With HSE06, we obtain for tetragonal BaGe₂As₂ (space group P4₂mc) ([001]–[100] shear strain: +1.5%) a calculated E_g^dir of 0.964 eV, a strain energy per atom of 0.601 meV/atom and a σ_shear of 0.483 GPa.

With r2SCAN0, we obtain for tetragonal SnGeS₄ (space group P4̄2c) (at the lattice parameters of SnGeSe₄) a calculated E_g^dir of 3.241 eV.

Calculations on ScCN2F (space group Cmcm) with M05-2X yield a calculated E_g^dir of 6.049 eV.

With CAM-B3LYP, we obtain for Se (space group C2221) (+0.5% uniaxial strain along [100]) a calculated E_g^dir of 4.789 eV. When unstrained Se (P3221) is measured, the smallest direct gap is 1.95 eV (at an unstated temperature).

Calculations on cubic Ag₃TlHfS₄ (space group P4̄3m) with WC yield a calculated E_g^dir of 2.411 eV.

Calculations on monoclinic Rb₂Ag₂HfTe₄ (space group C2/m) (under biaxial strain of +2% in the (001) plane) with HSE06 yield a calculated E_g^dir of 0.582 eV.

Calculations on monoclinic caesium bismuth telluride (space group C2/m) (under biaxial strain of +2% in the (100) plane) with WC yield a calculated E_g^dir of 0.430 eV. In experiments on unstrained CsBi4Te6 (C2/m), the band gap is 0.08 eV (approximate).

With r2SCAN, we obtain for orthorhombic InGa₄P₃Sb₂ (space group Imm2) (+1.6% strain applied along the [001] axis) a calculated E_g^dir of 0.297 eV.

Calculations on tetragonal AgCuHgSiSe₄ (space group I4̄) with HSE06 yield a calculated E_g^dir of 0.938 eV and a median optical transition energy E_med of 5.170 eV.

Calculations on α-sodium monouranate ([100]–[010] shear strain: +4.5%) with HSE06 yield a calculated E_g^dir of 3.884 eV.

With sX-LDA, we obtain for a 2D sheet of Ge₂Bi₂Se₅ (ε_biax = -0.5% in plane) a calculated E_g^dir of 1.023 eV.

With HSE06, we obtain for BaAl2ZrO6 (space group R32) a calculated E_g^dir of 4.657 eV and a harmonic average of the effective mass of holes over crystal directions of 0.990 m0.

Calculations on rhombohedral InGa₆N₇ (space group R3m) with r2SCAN yield a calculated E_g^dir of 1.051 eV.

With HSE06+D3(BJ), we obtain for monoclinic C₆H₈P₂O₄ (space group P2₁/c) a calculated E_g^dir of 3.760 eV.

With mBJ, we obtain for cubic Sn₃P₄ (space group P4̄3m) (under biaxial strain of +1.6% in the (111) plane) a calculated E_g^dir of 1.202 eV.

With HSE06+D3, we obtain for triclinic Sn₆H₁₆O₄P₂ (space group P1̄) (under biaxial strain of +0.75% in the (100) plane) a calculated E_g^dir of 3.672 eV, a harmonic average of the effective mass of holes over crystal directions of 1.368 m0, a strain energy per atom of 0.022 meV/atom and a mean in-plane stress σ_∥ (positive = tensile) of 0.176 GPa.